Computed values

When Al(OH)2Br·2H2O [C2/c] is calculated with hybrid DFT (HSE06), the calculated minimum direct band gap is 6.30 eV, the calculated band gap with SOC is 6.18 eV and the calculated smallest same-k valence-to-conduction gap with SOC is 6.18 eV. When C8H4O4Zn [P2_1/c] is calculated with hybrid DFT (HSE06), the calculated minimum direct band gap is 4.76 eV and the calculated band gap with SOC is 4.76 eV. We ran GW (G0W0 from r2SCAN) on matlockite-type bismuth oxybromide and found that its calculated minimum direct band gap is 3.91 eV, its QP weight at the VBM is 0.78, its Z_CBM is 0.82, its calculated band gap with SOC is 3.19 eV and its calculated smallest same-k valence-to-conduction gap with SOC is 3.51 eV. In the lab, it shows a smallest direct gap of 3.0 eV (293 K, optical absorption) and an optical gap of 2.7 eV (indirect, from absorption edge). We ran hybrid DFT (HSE06) on PdBaNaF6 [C2] and found that its calculated minimum direct band gap is 2.94 eV. We ran hybrid DFT (HSE06) on ZrGaBiO5 [C2/c] and found that its calculated minimum direct band gap is 3.19 eV, its calculated band gap with SOC is 2.74 eV and its calculated smallest same-k valence-to-conduction gap with SOC is 2.81 eV. We ran DFT (r2SCAN) on barium gadolinium fluoride [C2/c] and found that its calculated minimum direct band gap is 6.72 eV. When Ni2CaO4 [C2/m] is calculated with r2SCAN+U, the calculated minimum direct band gap is 0.40 eV. We ran r2SCAN+rVV10 on Na4Cd3(CO3)4(OH)2 [P2_1/c] and found that its calculated minimum direct band gap is 3.63 eV. When Sr3P2S8 [R-3c] is calculated with hybrid DFT (HSE06), the calculated minimum direct band gap is 3.91 eV and the calculated band gap with SOC is 3.89 eV. When CuGaZrS3 [Cmcm] is calculated with hybrid DFT (HSE06), the calculated minimum direct band gap is 1.28 eV and the calculated band gap with SOC is 1.24 eV. We ran hybrid DFT (HSE06) on SnBeCl4 [Pmn2_1] and found that its calculated minimum direct band gap is 4.07 eV, its calculated band gap with SOC is 3.75 eV and its calculated smallest same-k valence-to-conduction gap with SOC is 3.93 eV. We ran r2SCAN+U on CuCr(PO4)2 [P21/m] and found that its calculated minimum direct band gap is 0.12 eV. When GdCeO2S [P3m1] is calculated with hybrid DFT (HSE06), the calculated minimum direct band gap is 2.79 eV. When MgV2O2(PO4)2 [P1] is calculated with hybrid DFT (HSE06), the calculated minimum direct band gap is 2.53 eV. We ran hybrid DFT (HSE06) on InHg2RbF8 [P-1] and found that its calculated minimum direct band gap is 4.24 eV, its calculated band gap with SOC is 3.84 eV and its calculated smallest same-k valence-to-conduction gap with SOC is 4.16 eV. We ran hybrid DFT (HSE06) on NpPbCsO6 [Imma] and found that its calculated minimum direct band gap is 2.29 eV, its calculated band gap with SOC is 2.08 eV and its calculated smallest same-k valence-to-conduction gap with SOC is 2.08 eV. We ran hybrid DFT (HSE06) on VNbO5 [P2_1/c] and found that its calculated minimum direct band gap is 3.39 eV and its calculated band gap with SOC is 3.39 eV. We ran hybrid DFT (HSE06) on YZnCl5 [C2/c] and found that its calculated minimum direct band gap is 5.68 eV and its calculated band gap with SOC is 5.65 eV. When Ba5Sb2O10 [Cmc2_1] is calculated with hybrid DFT (HSE06), the calculated minimum direct band gap is 4.44 eV, the calculated band gap with SOC is 4.35 eV and the calculated smallest same-k valence-to-conduction gap with SOC is 4.44 eV. When TiPuF7 [P2_1] is calculated with r2SCAN+U, the calculated minimum direct band gap is 1.08 eV and the calculated band gap with SOC is 0.76 eV. When NpFrSe2 [P6_3/mmc] is calculated with hybrid DFT (HSE06), the calculated minimum direct band gap is 1.68 eV. We ran DFT (r2SCAN) on ZrMg2S4 [Cmcm] and found that its calculated minimum direct band gap is 0.91 eV. We ran hybrid DFT (HSE06) on Sr3SbN [P6_3/mmc] and found that its calculated minimum direct band gap is 1.51 eV, its calculated band gap with SOC is 1.45 eV and its calculated smallest same-k valence-to-conduction gap with SOC is 1.45 eV. In the lab, Sr3SbN (Pm-3m) shows an optical gap of 1.15 eV (at an unstated temperature, by diffuse reflectance, on a powder) and a band gap of 1.15 eV (powder, diffuse reflectance). We ran DFT (r2SCAN) on MnCaOS [P6_3mc] and found that its calculated minimum direct band gap is 2.55 eV.